First-principles data

With r2SCAN, we obtain for O₆RuSnSr₂ (P4/mmm) a near-Fermi-level density of states (DOS, window half-width ≈ 0.2 eV) of 0.169 states/eV per atom and an electron spin polarization in an energy window around E_F of -91.36 %.
With rev-vdW-DF2, we obtain for BrCdPZn (R3m) a near-Fermi-level density of states (DOS, window half-width ≈ 0.2 eV) of 0.125 states/eV per atom.
With PBE, we obtain for N₂NbTi (P4/mmm) a near-Fermi-level density of states (DOS, window half-width ≈ 0.2 eV) of 0.466 states/eV per atom.
Calculations on Se₂SnZn (R3̄m) with MS2 yield a near-Fermi-level density of states (DOS, window half-width ≈ 0.2 eV) of 0.133 states/eV per atom.
With r2SCAN+rVV10, we obtain for CuGeMg₂O₄ (Cm) (+0.75% [001] uniaxial strain) a near-Fermi-level density of states (DOS, window half-width ≈ 0.2 eV) of 0.322 states/eV per atom.
Calculations on Au₂Mn (I4/mmm) (under 5 GPa pressure) with r2SCAN yield a near-Fermi-level density of states (DOS, window half-width ≈ 0.2 eV) of 0.283 states/eV per atom, a Fermi-surface average of v_F of 9.263 10⁵ m/s, an electron spin polarization in an energy window around E_F of -4.01 % and a largest atomic spin magnetic moment of 3.979 μB. As measured, Au2Mn (CaC2 type, I4/mmm) at ambient pressure has an ordered moment of 3 μB (for Mn).
Calculations on As₂Cl₂RuW (P6̄m2) with LDA (VWN) yield a near-Fermi-level density of states (DOS, window half-width ≈ 0.2 eV) of 0.490 states/eV per atom.
With RPBE, we obtain for Ti2Nb2CN3 (Pmmm) (+2% biaxial strain in the (100) plane) (remark: doubtful: the k-mesh, or the interpolation on it, may be too coarse) a near-Fermi-level density of states (DOS, window half-width ≈ 0.2 eV) of 0.409 states/eV per atom.
Calculations on Pt₂Te₃ (R3̄m) (+3.6% [0001] uniaxial strain) with PBE yield a near-Fermi-level density of states (DOS, window half-width ≈ 0.2 eV) of 0.277 states/eV per atom.
Calculations on bcc Ru with LDA yield a near-Fermi-level density of states (DOS, window half-width ≈ 0.2 eV) of 1.856 states/eV per atom, a Fermi-surface average of v_F of 3.872 10⁵ m/s and a ΔE vs. FCC of 564.9 meV/atom.
Calculations on S₂Se₂TaW (P6̄m2) with r2SCAN+D3(BJ) yield a near-Fermi-level density of states (DOS, window half-width ≈ 0.2 eV) of 0.415 states/eV per atom.
Calculations on ScNbCS (R3m) (-2.4% uniaxial strain along [0001], other dimensions held) with r2SCAN yield a near-Fermi-level density of states (DOS, window half-width ≈ 0.2 eV) of 0.271 states/eV per atom, a Fermi-surface average of v_F of 3.488 10⁵ m/s, a total energy per atom referenced to zero strain of 8.166 meV/atom and a uniaxial stress (+ tensile, − compressive) of -7.294 GPa.
With r2SCAN, we obtain for MgAg2 (Immm) (-2.25% uniaxial strain along [001]) a near-Fermi-level density of states (DOS, window half-width ≈ 0.2 eV) of 0.282 states/eV per atom, a Fermi-surface average of v_F of 13.08 10⁵ m/s, a total energy per atom referenced to zero strain of 1.394 meV/atom and a uniaxial stress (+ tensile, − compressive) of -1.291 GPa.
With PBE, we obtain for Ti3Co2NiSi3 (Amm2) (-3% uniaxial strain along [100]) a near-Fermi-level density of states (DOS, window half-width ≈ 0.2 eV) of 0.828 states/eV per atom.
Calculations on C40 Si₂V with PBEsol yield a near-Fermi-level density of states (DOS, window half-width ≈ 0.2 eV) of 0.583 states/eV per atom.
Calculations on NaCl-type LaTe (+0.75% (110) biaxial strain) with r2SCAN yield a near-Fermi-level density of states (DOS, window half-width ≈ 0.2 eV) of 0.690 states/eV per atom, a Fermi-surface average of v_F of 6.519 10⁵ m/s, a total energy per atom referenced to zero strain of 1.098 meV/atom and an average in-plane stress (σ_xx + σ_yy)/2 (tensile > 0) of 0.720 GPa.
With PBE+D3(BJ), we obtain for MoReS₄ (P6̄m2) a near-Fermi-level density of states (DOS, window half-width ≈ 0.2 eV) of 0.575 states/eV per atom.
With PBE, we obtain for Ni₂PdSi₄Ti (Pm) (-3% (001) biaxial strain) a near-Fermi-level density of states (DOS, window half-width ≈ 0.2 eV) of 0.529 states/eV per atom.
With PBEsol, we obtain for Ru4Cu3Al3 (C2/m) (+3% biaxial strain in the (001) plane) a near-Fermi-level density of states (DOS, window half-width ≈ 0.2 eV) of 0.836 states/eV per atom, a total energy per atom referenced to zero strain of 12.26 meV/atom and an average in-plane stress (σ_xx + σ_yy)/2 (tensile > 0) of 5.085 GPa.
Calculations on CrP₄Ta₂W (P3m1) with PBEsol yield a near-Fermi-level density of states (DOS, window half-width ≈ 0.2 eV) of 0.509 states/eV per atom.
Calculations on Ti2Ag (I4/mmm) (-1% biaxial strain in the (001) plane) with PBE yield a near-Fermi-level density of states (DOS, window half-width ≈ 0.2 eV) of 0.759 states/eV per atom and a Fermi-surface average of v_F of 3.213 10⁵ m/s.
With PBEsol, we obtain for AlIr₂Mg (Fm3̄m) (fixed MgIr₂Si cell) a near-Fermi-level density of states (DOS, window half-width ≈ 0.2 eV) of 0.302 states/eV per atom and a Fermi-surface average of v_F of 8.893 10⁵ m/s.
With AM05, we obtain for MoW₂ (P3̄m1) (-1.5% (0001) biaxial strain) a near-Fermi-level density of states (DOS, window half-width ≈ 0.2 eV) of 0.483 states/eV per atom and a Fermi-surface average of v_F of 8.171 10⁵ m/s.
With WC, we obtain for FePt₃ (C2/m) (remark: not the ground state) a near-Fermi-level density of states (DOS, window half-width ≈ 0.2 eV) of 1.082 states/eV per atom, a Fermi-surface average of v_F of 3.437 10⁵ m/s, an electron spin polarization in an energy window around E_F of -21.24 % and a largest atomic spin magnetic moment of 3.025 μB. As measured, FePt3 (Pm-3m) has an ordered moment of 3.3 μB (for Fe, neutron diffraction).